Calculated properties

When SnGeSe2 (Pmn21) is calculated with r2SCAN+rVV10, the V/N is 25.3 A^3/atom.
When uzonite (tetraarsenic pentasulfide) is calculated with r2SCAN+D4, the V/N is 25.6 A^3/atom. Experimentally, it has a volume of 25.16 Å³/atom (diffraction).
When Li4UZrN4 (P2/m) is calculated with DFT (r2SCAN), the V/N is 10.9 A^3/atom.
When RbLi2F3 (Pbcn) is calculated with DFT (r2SCAN), the V/N is 13.1 A^3/atom.
When Cs2CaVI6 (Fm-3m) is calculated with DFT (PBE), the V/N is 42.9 A^3/atom.
When Ni3VTe4 (P-43m) is calculated with DFT (r2SCAN), the V/N is 23.3 A^3/atom.
We ran r2SCAN+U on ZnFeVO4 (Imma) and found that its V/N is 10.7 A^3/atom.
When GeNb2O7 (C2/c) is calculated with DFT (r2SCAN), the V/N is 11.1 A^3/atom.
When BiAu3I6 (P312) is calculated with r2SCAN+rVV10, the V/N is 37.0 A^3/atom.
When Ba2YIrO6 (Fm-3m) is calculated with DFT (r2SCAN), the V/N is 14.6 A^3/atom.
When MgAu2O4 (I41/a) is calculated with r2SCAN+rVV10, the V/N is 15.7 A^3/atom.
When LiTbMgHg4 (R3m) is calculated with DFT (r2SCAN), the V/N is 21.9 A^3/atom.
When scandium(III) oxide (R-3c) is calculated with hybrid DFT (HSE06), the V/N is 11.6 A^3/atom. Experiment gives Sc2O3 (Ia-3) a volume of 11.80 Å³/atom (diffraction).
We ran r2SCAN+rVV10 on antiperovskite manganese nickel nitride (Pm-3m) and found that its V/N is 11.5 A^3/atom. In experiments on it, the volume is 11.74 Å³/atom (diffraction).
We ran DFT (r2SCAN) on CsNaBe2F6 (P21) and found that its V/N is 15.7 A^3/atom.
When MgMn2ReO6 (R3) is calculated with r2SCAN+U, the V/N is 11.0 A^3/atom.
We ran DFT (r2SCAN) on TiV2Sn (Fm-3m) and found that its V/N is 16.7 A^3/atom.
When Ba2ThS6 (P42/nmc) is calculated with r2SCAN+rVV10, the V/N is 26.9 A^3/atom. As measured, Ba2ThS6 (P42/nmc) has a volume of 26.68 Å³/atom (100 K, diffraction).
We ran DFT (r2SCAN) on TaCo3 (P63/mmc) and found that its V/N is 11.9 A^3/atom. In experiments on TaCo3 (Pm-3m), the volume is 12.36 Å³/atom (diffraction).
When CoTiAs2O6 (I-42d) is calculated with hybrid DFT (HSE06), the V/N is 14.6 A^3/atom.
We ran DFT (PBE) on YCu4AuS4 (C2/c) and found that its V/N is 18.7 A^3/atom.
When Rb2KCrF6 (Fm-3m) is calculated with DFT (r2SCAN), the V/N is 17.1 A^3/atom. As measured, Rb2KCrF6 (Fm-3m) has a volume of 17.14 Å³/atom (diffraction).
We ran DFT (PBE) on KBiTi2O6 (I4mm) and found that its V/N is 14.1 A^3/atom.
We ran HSEsol on chalcostibite copper antimony disulphide and found that its V/N is 21.1 A^3/atom. Experimentally, it has a volume of 20.70 Å³/atom (diffraction).
We ran r2SCAN+rVV10 on Cu2HfTe3 (C2/m) and found that its V/N is 24.7 A^3/atom. Measurements on it find a volume of 24.42 Å³/atom (diffraction).
When Tm5Al2Sb (Fmmm) is calculated with DFT (r2SCAN), the V/N is 25.3 A^3/atom.
When Si3I4Cl4 (C2) is calculated with rev-vdW-DF2, the V/N is 36.0 A^3/atom.
We ran DFT (r2SCAN) on Y2ZnTl (Fm-3m) and found that its V/N is 24.9 A^3/atom.
We ran DFT (PBE) on Fe2Be3Zn (P63/mmc) and found that its V/N is 9.7 A^3/atom.
When Sr2CoSbO6 (P-1) is calculated with DFT (r2SCAN), the V/N is 12.8 A^3/atom.
When MnCo2P (Fm-3m) is calculated with DFT (r2SCAN), the V/N is 10.9 A^3/atom.
When Rb2PtCl4F2 (I4/mmm) is calculated with r2SCAN+rVV10, the V/N is 24.0 A^3/atom.